| Compound | Space group | System | measured | Functional | Atomic volume [Å³/atom] |
|---|---|---|---|---|---|
| ordered ScW0.5Mo0.5 | P4mm | - | - | PBEsol | 19.0 |
| AgCu4Sn | F-43m | - | - | HSE06 | 14.6 |
| AlNb2C2 | Immm | - | - | r2SCAN+SOC | 12.4 |
| Ca4H6BrCl | C2/m | -0.75% (010) biaxial strain | - | r2SCAN | 14.4 |
| TaInS2 | P-6m2 | [0001] axis strained uniaxially by +1.2% | - | WC | 20.6 |
| BaPt4Cd | F-43m | +2% (001) biaxial strain | - | PET-MAD-S 1.6 (machine-learned potential) | 19.8 |
| VGaF3 | Pm-3m | - | - | SevenNet-0 (machine-learned potential) | 14.9 |
| KNa2N9 | C2/m | - | - | AM05 | 17.0 |
| graphite (carbon) | P6_3/mmc | [1-100] axis strained uniaxially by +2% | unstrained C (P63/mmc): volume = 8.82 Å³/atom (diffraction) | GFN1-xTB (tight binding) | 8.7 |
| Ga3B4P7 | I-4m2 | -2% biaxial strain in the (100) plane | - | r2SCAN+D4 | 14.4 |
| Ta2O5 | Cmmm | at 1.5 GPa | Ta2O5 (Pmmm) at ambient pressure: volume = 12.73 Å³/atom (diffraction) | r2SCAN | 13.8 |
| Hf3Te2 | I4/mmm | +0.75% (001) biaxial strain | - | optB88-vdW | 25.5 |
| In3Ga4P6As | R3m | +1.5% (0001) biaxial strain | - | MACE-MPA-0+D3(BJ) (machine-learned potential) | 23.5 |
| ordered Ga0.75Al0.25N | P-43m | +2.4% (001) biaxial strain | - | GFN1-xTB (tight binding) | 13.1 |
| LaMoN3 | Pmc21 | +0.8% uniaxial strain along [010] | - | r2SCAN+SOC | 13.5 |
| ZrNbMoPd | F-43m | - | - | TM | 17.3 |
| wurtzite zinc sulfide | P6_3mc | - | volume = 19.81 Å³/atom (diffraction) | PBEsol | 19.2 |
| double perovskite Ba2CdWO6 | Fm-3m | - | - | r2SCAN+rVV10+SOC | 14.4 |
| W2CSi | Imm2 | - | - | PET-MAD-S 1.6 (machine-learned potential) | 12.8 |
| LuTaS4 | C2/c | - | - | optB88-vdW | 20.9 |
| Li3H2F | Immm | - | - | HSE06 | 8.1 |
| ZrGeO4 | I41/amd | -1% biaxial strain in the (001) plane | unstrained ZrGeO4 (I41/a): volume = 10.41 Å³/atom (diffraction) | PET-MAD-S 1.6 (machine-learned potential) | 11.6 |
| Cu3Au-type PtCu3 | - | - | - | HSE06 | 12.8 |
| TaNi | Cmcm | - | - | r2SCAN+rVV10 | 14.2 |